DFT results

| Compound | Space group | System | Functional | Remark | Result | measured |
|---|---|---|---|---|---|---|
| HfAuAl | F-43m | - | DFT-HSE06 | - | theoretical widest gap near the Fermi level 0.942 eV; theoretical gap between filled and empty levels 0.942 eV | - |
| B3 beryllium selenide | - | C replacing Be (C_Be), 1 in every 27 substituted | DFT-r2SCAN | - | theoretical widest gap near the Fermi level 1.369 eV; theoretical gap between filled and empty levels 1.369 eV | undoped BeSe (F-43m): band gap = 4.0 eV |
| K3PtH5 | P4/mbm | Ag substituting for Pt, 1 in 4 | DFT-PBEsol | - | theoretical widest gap near the Fermi level 1.664 eV; theoretical gap between filled and empty levels 0.261 eV | - |
| Li4NpO5 | I4/m | neutral O-site vacancy (V_O) (next to 5 Li and 1 Np), 30-atom supercell | DFT-HSE06 | doubtful | theoretical widest gap near the Fermi level 1.951 eV | - |
| NaNiAsO4 | R-3 | Mo substituting for As, 1 in 6 | DFT-HSE06 | - | theoretical widest gap near the Fermi level 2.280 eV; theoretical gap between filled and empty levels 1.887 eV; net spin moment of the cell 11 μB; largest spin moment on one atom 1.748 μB | - |
| MgZn5S3Se3 | Cm | - | DFT-HSE06 | - | theoretical widest gap near the Fermi level 2.847 eV; theoretical gap between filled and empty levels 2.847 eV | - |
| 1:2 ordered perovskite barium cobalt tantalate | - | - | BEEF-vdW | doubtful | theoretical widest gap near the Fermi level 1.570 eV | - |
| ordered SnS1.5Te0.5 | - | two-dimensional (2D) nanosheet | HISS | - | theoretical widest gap near the Fermi level 1.483 eV; theoretical gap between filled and empty levels 1.483 eV | - |
| BSe | - | Al substituting for B in a sheet, 1 in 32 | DFT-HSE06 | - | theoretical widest gap near the Fermi level 3.404 eV; theoretical gap between filled and empty levels 3.404 eV | - |
| CsCuBr3 | I4/mmm | neutral Cu vacancy (4-fold site), 30-atom cell | DFT-HSE06 | doubtful: the moment doesn't fit the electron count, so bands are partly filled on this k-mesh | theoretical widest gap near the Fermi level 2.413 eV; theoretical gap between filled and empty levels 0.000 eV; net spin moment of the cell 1.5 μB; largest spin moment on one atom 0.544 μB | undoped CsCuBr3 (orthorhombic, face-sharing octahedral dimers, C2221): band gap = 1.8 eV (powder, 300 K, diffuse reflectance UV-Vis) |
| Ba2RuN2 | I4/mmm | - | DFT-HSE06 | - | theoretical widest gap near the Fermi level 0.297 eV; theoretical gap between filled and empty levels 0.297 eV | - |
| ordered HfS0.5Se1.5 | P3m1 | Ta replacing Hf (Ta_Hf) (next to 3 S and 3 Se), 1 in every 8 substituted | B3LYP | doubtful | theoretical widest gap near the Fermi level 0.443 eV; net spin moment of the cell 0.500 μB; largest spin moment on one atom 0.228 μB | undoped HfS0.5Se1.5 (alloy, P-3m1): band gap = 1.35 eV (300 K, optical absorption edge) |
| orthorhombic SiS2 | Ibam | Ge substituting for S, 1 in 24 | DD-r2SCANH | - | theoretical widest gap near the Fermi level 3.809 eV; theoretical gap between filled and empty levels 3.809 eV | - |
| Mg2CdZnTe4 | R3m | neutral Mg-on-Cd antisite, 32-atom cell | AM05 | - | theoretical widest gap near the Fermi level 1.291 eV; theoretical gap between filled and empty levels 1.291 eV | - |
| Hf4S7Se | - | neutral Hf vacancy (site 2 of 4) in a sheet, 36-atom cell | DFT-HSE06 | doubtful: the moment doesn't fit the electron count, so bands are partly filled on this k-mesh | theoretical widest gap near the Fermi level 1.390 eV; theoretical gap between filled and empty levels 0.000 eV; net spin moment of the cell 1 μB; largest spin moment on one atom 0.523 μB | - |
| SrBi2Al2O7 | R32 | neutral Bi vacancy, 48-atom cell | DFT-HSE06 | - | theoretical widest gap near the Fermi level 2.249 eV; theoretical gap between filled and empty levels 2.249 eV; net spin moment of the cell 3 μB; largest spin moment on one atom 0.765 μB | - |
| CsIn5S8 | C2/m | Cl replacing S (Cl_S) (site 3 of 4), with 12.5% chlorine | mBJ | - | theoretical widest gap near the Fermi level 2.136 eV; theoretical gap between filled and empty levels 0.000 eV | - |
| AlB2PAs2 | Imm2 | - | DFT-PBEsol | - | theoretical widest gap near the Fermi level 0.495 eV; theoretical gap between filled and empty levels 0.495 eV | - |
| Rb2LaBiSe4 | P2/m | - | DFT-r2SCAN | - | theoretical widest gap near the Fermi level 2.079 eV; theoretical gap between filled and empty levels 2.079 eV | - |
| molybdenum trioxide (MoO3) | Pnna | neutral F interstitial (F_i), 32-atom supercell | DFT-r2SCAN | - | theoretical widest gap near the Fermi level 1.952 eV; theoretical gap between filled and empty levels 0.000 eV | undoped MoO3 (orthorhombic alpha-MoO3, Pnma): band gap = 3.2 eV |
| LaOH | F-43m | N replacing O (N_O), 1 in every 8 substituted | DFT-HSE06 | - | theoretical widest gap near the Fermi level 3.054 eV; net spin moment of the cell 1 μB; largest spin moment on one atom 0.755 μB | - |
| Zr6O11 | Pmm2 | Nb replacing Zr (Nb_Zr) (site 3 of 6), with 16.7% niobium | DFT (LDA) | - | theoretical widest gap near the Fermi level 2.236 eV; theoretical gap between filled and empty levels 0.000 eV | - |
| Ca2VO3 | C2/m | - | DFT-HSE06 | - | theoretical widest gap near the Fermi level 2.829 eV; theoretical gap between filled and empty levels 2.829 eV; largest spin moment on one atom 2.378 μB | - |
| ilmenite-type lithium niobate | R-3 | - | DFT-HSE06 | - | theoretical widest gap near the Fermi level 5.511 eV; theoretical gap between filled and empty levels 5.511 eV | LiNbO3 (R3c): band gap = 4.0 eV (approximate) |